FeCo4 (space group I4/m), (310) surface
functional: DFT-r2SCAN
work function: 4.82 eV

Bi1 Ga1 La1 Sb1 (space group C2221)
functional: r2SCAN, from the optical spectrum
plasma energy of the free electrons: 3.35 eV

Ba4 O10 Ti3 (space group Fmm2)
functional: r2SCANh, of the electrons alone, at long wavelengths
birefringence: 0.057
refractive index: 2.169

Tb6In2C (space group Fm-3m)
functional: r2SCAN with the coupling to phonons
Sommerfeld coefficient γ in r2SCAN: 34.91 mJ/(mol K²)

(041)-oriented Rb1 Sc1 Te3 Zn1 surface (space group Cmcm)
functional: r2SCAN+rVV10
surface energy: 0.42 J/m2

C5 Ta5 Zr1 (space group C2/m)
functional: DFT-r2SCAN
formation energy: -0.73 eV/atom

pyrite-type RhTe2
functional: DFT-r2SCAN
net magnetic moment: 0.00 μB/atom

polar orthorhombic ZrO2
functional: DFT-r2SCAN
density: 5.99 g/cm³
energy above competing phases: 17 meV/atom
cohesive energy: 7.52 eV/atom
observed: ZrO2 (monoclinic, P21/c): cohesive energy 7.562 eV per atom (0 K); ZrO2 (phase not stated): density 6.1 g/cm³ (structural zirconia ceramic)

Al2 Co15 Y2 (space group R-3m)
functional: DFT-PBEsol
mean spin polarisation of a current that phonons alone scatter: 88 %
largest spin polarisation along any direction of a current that phonons alone scatter: 90 %
size of the mean spin polarisation of a current that phonons alone scatter: 88 %
phonon-limited resistivity at 300 K along the best direction: 29.15 μΩ cm

KSr2TaO5 (space group I4/mcm)
functional: DFT-r2SCAN
computed Kane energy of the transition across the least direct gap: 0.44 eV

Tb2CoGa8 (space group P4/mmm)
functional: DFT-r2SCAN
bulk modulus: 87 GPa

Hf3 N8 Zr5 (space group R-3m)
functional: DFT-r2SCAN
net magnetic moment: 0.00 μB/atom

S4 Tl3 V1 (space group I-43m)
functional: DFT-r2SCAN
electronic permittivity by r2SCAN: 7.09

Li3 O10 Ti2 V3 (space group P-1)
functional: r2SCAN+U
bulk modulus: 98 GPa

Al1 Ga7 Sb8 (space group F-43m)
functional: r2SCAN+rVV10
lattice thermal conductivity in its best direction at 300 K by the Boltzmann equation in r2SCAN: 35.47 W/(m K)

Ag4Se5S (space group Pmmn), (001) surface
functional: DFT-r2SCAN
work function: 5.20 eV

Al1 Co4 Fe3 (space group P4/mmm)
functional: DFT-r2SCAN
share of the positive part of the expansion at 300 K that modes with a negative Grüneisen parameter cancel, by r2SCAN: 0.00 %
mean linear thermal expansion at 300 K in the full quasi-harmonic approximation by r2SCAN: 8.8 10⁻⁶/K

(10-10)-oriented In1 N1 Ti2 surface (space group P63/mmc)
functional: DFT-r2SCAN
work function: 3.86 eV

O5 Pb1 Ti2 (space group Pmmn)
functional: DFT-r2SCAN
volume: 13.8 Å³/atom

Er1 Ge2 Ir1 (space group Immm)
functional: DFT-r2SCAN
bulk modulus: 138 GPa

Br1 Ca1 Nd3 O4 Se2 (space group Amm2)
functional: r2SCAN+rVV10
volume: 20.3 Å³/atom

B4 C1 (space group Cm)
functional: a calculation of effective masses (r2SCAN on HSE06's structure, without spin-orbit coupling)
density-of-states mass of the electrons: 1.89 mₑ
density-of-states mass of the holes: 0.64 mₑ
mean hole mass: 0.58 mₑ
electrons' least distance to the next band, among the states near their edge: 0.38 eV
electron mass in the lightest direction: 0.45 mₑ
electron mass in the heaviest direction: 1.38 mₑ

Ge1 In2 Se1 (space group I-42d)
functional: G0W0 with the Wannier-Mott model (from r2SCAN)
remark: with the binding by the Wannier-Mott model
computed optical gap by G0W0 and the Bethe-Salpeter equation: 0.31 eV
energy of the lowest direct exciton by G0W0 and the Bethe-Salpeter equation: 0.31 eV

Cd1 Ge3 La2 (space group Pnma)
functional: DFT-r2SCAN
formation energy: -0.77 eV/atom

moganite (SiO2)
functional: DFT-r2SCAN
computed least direct gap: 6.79 eV
observed: SiO2 (P42/mnm): optical gap 8.75 eV (single crystal, 290 K, optical absorption threshold)

Ca4 Ge1 N4 (space group P-1)
functional: HSE06, on the structure from r2SCAN, of the electrons alone, at long wavelengths
birefringence in HSE06: 0.066
refractive index in HSE06: 2.261

(001)-oriented Bi1 P2 Se6 Tl1 surface (space group P21/c)
functional: r2SCAN+rVV10
surface energy: 0.26 J/m2

Ba1 S2 Sn1 (space group P21/c)
functional: Boltzmann equation in r2SCAN+rVV10
share of the lattice thermal conductivity that is tunnelling between modes at 300 K by the Boltzmann equation in r2SCAN: 8.22 %
ratio of the best direction's lattice thermal conductivity to the worst's at 300 K by the Boltzmann equation in r2SCAN: 2.29
lattice thermal conductivity in its worst direction at 300 K by the Boltzmann equation in r2SCAN: 0.81 W/(m K)
mean width of the phonons, as a share of their frequency, at 300 K by the Boltzmann equation in r2SCAN: 2.33 %
mean lattice thermal conductivity at 300 K by the Boltzmann equation in r2SCAN: 1.32 W/(m K)

Mg2Ti3O8 (space group P31c)
functional: a fit to the RPA's screening (on r2SCAN's bands)
inverse range of the screening: 1.40 Å⁻¹

Au2V2O7 (space group C2/c)
functional: r2SCAN+U
formation energy: -1.43 eV/atom

N3 Ta1 Zn2 (space group Cmc21)
functional: G0W0@r2SCAN
computed excess of the least direct gap over the band gap by G0W0, before the exciton: 0.08 eV

Be2 Ca1 N2 (space group I4/mcm)
functional: first-order quasi-harmonic phonons in HSE06 (with r2SCAN's k-mesh correction)
volume at 300 K with vibrations by HSE06: 10.64 Å³ per atom
share of the positive part of the expansion at 300 K that modes with a negative Grüneisen parameter cancel, by HSE06: 3 %
observed: volume 10.64 Å³/atom (diffraction)